First-principles data

| Crystal | Symmetry | Case | Method | Remark | Result | measured |
|---|---|---|---|---|---|---|
| Ge1 Pt1 Rh1 | F-43m | - | RPA@r2SCAN | - | enthalpy of formation -0.44 eV per atom | - |
| Ca1 Hf2 O6 Pb1 | Imm2 | (100)-plane biaxial strain: +3%, cell clamped out of plane | HSE06 | - | calculated direct band gap 4.585 eV | - |
| Al4 Ga1 N1 P4 | P1 | - | PBEsol | - | empirical Vickers hardness estimate 8.097 GPa; v_L (polycrystal) 7.671 km s⁻¹; transverse elastic wave velocity in the polycrystal 4.282 km s⁻¹; Debye temperature (elastic) 542.4 K | - |
| Au2In2TeSe3 | P1 | - | r2SCAN-L | - | average volume per atom 29.2 Å³ per atom | - |
| Br2 I1 Na1 | R-3m | - | PBEsol | - | average volume per atom 37.1 Å³ per atom | - |
| TiRuGa | P-62m | - | r²SCAN | - | calculated band gap E_g 0.00 eV | - |
| C2 Mo1 Ti1 | R3m | - | PBEsol | - | N(E) within ~0.2 eV of E_F 0.057 states/eV per atom | - |
| Cd1 S2 Te3 Zn4 | Cm | - | PET-MAD-S 1.6 (machine-learned potential) | - | compression modulus 53 GPa | - |
| anticotunnite lithium oxide | - | - | r²SCAN | without LO-TO splitting | highest Γ-point phonon frequency 687 cm^-1 | Li2O (antifluorite, Fm-3m): highest zone-centre phonon 520 cm⁻¹ (powder, Raman spectroscopy) |
| Al4 Ba1 Rh1 Si2 | P4/mmm | - | HSE12s | - | N(E) within ~0.2 eV of E_F 0.212 states/eV per atom | - |
| F6 Na1 Rb2 Tl1 | R-3 | biaxially strained by -1.5% in the (0001) plane | PBEsol | - | average volume per atom 16.9 Å³ per atom | - |
| Cu5 Ga1 | Cmmm | biaxially strained by +2% in the (001) plane | r²SCAN | doubtful | E(ε) − E(0) 4.426 meV/atom | - |
| Ba1 Mg3 Te4 | P63/mmc | - | optB88-vdW | - | electron effective mass 0.25 m₀ | - |
| Al1 In1 P2 | I-42d | biaxially strained by +3% in the (001) plane | LDA (VWN) | - | calculated band gap E_g 1.24 eV | In0.5Al0.5P (zincblende random alloy, F-43m): smallest direct gap 2.6 eV (film, low-temperature optical absorption) |
| CaCO3 | Imm2 | - | HSE06 | - | average volume per atom 12.1 Å³ per atom | CaCO3 (R-3c): volume 12.24 Å³/atom (diffraction) |
| Co1 Mg3 Ni2 Pt6 | C2/m | - | r2SCAN+rVV10 | - | enthalpy of formation -0.48 eV per atom | - |